Q: What does GW (G0W0@PBE) give for GaAlO3 in R3c?
A: The calculated band gap is 6.16 eV.
Experimentally, GaAlO3 (alloy, R-3c) has a band gap of 6.45 eV (film, XPS energy-loss onset).

Q: What does PBE give for Re2K3OBr10 in #139?
A: The calculated band gap is 0.00 eV.

Q: What does WC give for PtNi3Si4 in Cmc21 (+1.6% uniaxial strain along [010], other dimensions held)?
A: The calculated band gap is 0.00 eV.

Task: estimate the PBE0@PBE result for FeSi-type RuSi in P213 (-0.75% biaxial strain in the (110) plane) (remark: doubtful: the step to a band edge, which was taken from another method's bands, may not hold here).
Answer: calculated band gap 0.95 eV
In the lab, unstrained RuSi (P213) shows a band gap of 0.31 eV (activated resistivity).